Computed values

compound; symmetry; case; functional; remark; result; expt.
O6SnSr2Ti; P4/mmm, No. 123; P = 8 GPa; rigid-ion Morse (force field); -; volume per atom 12.2 Å3/atom; -
Cu2MnSn; Ama2, No. 40; -; PET-OMat-S (machine-learned potential); not the ground state; heat of formation 0.08 eV per atom; -
rock-salt HfN; -; -; WC; -; "electronic DOS in a window of about ±0.2 eV centered on the Fermi energy 0.302 states/eV per atom; mean Fermi speed 10.97 10⁵ m/s"; -
GaS2SeTi2; C2, No. 5; uniaxial strain ε = +1.2% along [010]; PBEsol; -; "lattice constant a 7.465 Å; cell length b 6.003 Å; c lattice constant 4.630 Å; density 5.234 g/cm3; mean nearest-neighbour (NN) spacing 2.468 Å; shortest Ga–X distance (X in the first shell) 2.461 Å"; -
GaIn3SSe3; P3m1, No. 156; -; PBE+D3(BJ); -; volume per atom 27.3 Å3/atom; -
Ta3MoVC5; R3m; -; PBE; -; electronic DOS in a window of about ±0.2 eV centered on the Fermi energy 0.449 states/eV per atom; -
FeO2Zn; P4/mmm, No. 123; -; AM05; -; "electronic DOS in a window of about ±0.2 eV centered on the Fermi energy 0.467 states/eV per atom; mean Fermi speed 3.913 10⁵ m/s; spin polarization ratio near the Fermi energy -55.94 %; largest single-site spin moment (m_max) 2.561 Bohr magnetons"; -
CsCl-type AlRu; -; -; MACE-MPA-0 (machine-learned potential); -; bulk modulus 190 GPa; bulk modulus = 208 GPa (polycrystal, experimental column of Table 8)
GaAlO3; Cm; +1.5% uniaxial strain along [001]; rev-vdW-DF2; -; me* 0.32 mₑ; -
Au3In4P7; R3m, No. 160; -; MS2; doubtful: it includes the strain energy of another functional's geometry; heat of formation 0.13 eV per atom; -
Cl2CsI; R-3m, No. 166; -; MACE-MPA-0 (machine-learned potential); -; heat of formation -1.28 eV per atom; formation enthalpy = -511 kJ/mol, or -1.324 eV/atom (powder, reaction calorimetry with aqueous silver nitrate)
ZrSe2; P-3m1; -1% uniaxial strain along [1-100]; LDA; -; volume per atom 23.7 Å3/atom; -
Ga2AlN3; Cm; -4.5% biaxial strain in the (100) plane, other dimensions held; HSE06@PBE; -; computed Eg^dir 4.288 eV; Ga2AlN3 (alloy, P63mc): band gap = 4.09 eV (film, photoluminescence peak)
CoFe; Cmmm, No. 65; -; PBEsol; -; heat of formation 0.01 eV per atom; -
Sc4N3F3; C2; -; PBE; -; directionally averaged hole effective mass (harmonic mean) 2.470 mₑ; -
Ba2Cu2PSb; P-6m2; +2% biaxial strain in the (0001) plane; PET-OMAD-S (machine-learned potential); -; volume per atom 26.0 Å3/atom; -
Mo2SSe7W2; P3m1, No. 156; (0001) plane strained biaxially by -2.4%; optB88-vdW; -; me* 0.55 mₑ; -
HgMg3S2Se2; P3m1, No. 156; (11-20) plane strained biaxially by -2%; TPSS; -; "strain energy 4.379 meV/atom; average in-plane normal stress (+ tensile, − compressive) -1.301 GPa"; -
Hg2O; Pn-3m, No. 224; cell parameters taken from Ag2O; PBEsol; -; "mean nearest-neighbour (NN) spacing 2.037 Å; mean bond length between the Hg site and its 2 nearest neighbours 2.037 Å"; -
rutile O2Pb; -; uniaxial strain ε = +1.6% along [110]; PET-OMat-S (machine-learned potential); -; volume per atom 15.0 Å3/atom; unstrained O2Pb (P42/mnm): volume = 13.87 Å³/atom (diffraction)
Co3GeSi2; Cmmm, No. 65; (010) plane strained biaxially by -2%; PET-OMat-S (machine-learned potential); -; volume per atom 11.3 Å3/atom; -
As3Ga2In2Sb; Pm, No. 6; -; PET-OMat-S (machine-learned potential); -; heat of formation -0.22 eV per atom; -
La2LuO6Y; P3m1, No. 156; -; r2SCAN; -; computed Eg^dir 4.006 eV; -
AlCNb2; P6_3/mmc, No. 194; cell parameters taken from Zr2AlC; r2SCAN; -; electronic DOS in a window of about ±0.2 eV centered on the Fermi energy 0.476 states/eV per atom; -
BiBr6In; -; ultrathin sheet, biaxial strain ε∥ = +4.8%; PBEsol; -; "mean nearest-neighbour (NN) spacing 2.729 Å; thickness d from the bottommost to the topmost atom 3.124 Å; shortest Br–X distance (X in the first shell) 2.706 Å; longest Br–X distance (X = first-shell neighbor) 2.895 Å"; -
BGa2P3; Cc, No. 9; -; PET-OMAD-S (machine-learned potential); without LO-TO splitting; highest optical phonon frequency at Γ 670 cm-1; -
ordered Sb2Se0.5Te2.5; Cm, No. 8; P = 4 GPa; LDA; -; computed band-gap energy 0.00 eV; -
CrSi2; P6422; -1.2% uniaxial strain along [0001]; GW (G₀W₀@PBE); -; computed Eg^dir 0.656 eV; unstrained CrSi2 (P6222): smallest direct gap = 0.67 eV (optical absorption)
ordered AlSe0.5S0.5; -; ultrathin sheet, biaxial strain ε∥ = +0.75%; r2SCAN; -; electron affinity (EA) 3.90 eV; -
KNbO3; C2/m; -; PBEsol; -; frequency of the lowest Γ-point optical mode (negative values denote imaginary frequencies) 27.38 cm-1; -
ordered In0.5Ga0.5As; P3m1, No. 156; -; PBE+D4; -; volume per atom 25.9 Å3/atom; -
HfN3TiV; I4mm, No. 107; (001) plane strained biaxially by +2.4%; PET-OMat-S (machine-learned potential); -; "strain energy 20.84 meV/atom; average in-plane normal stress (+ tensile, − compressive) 12.63 GPa"; -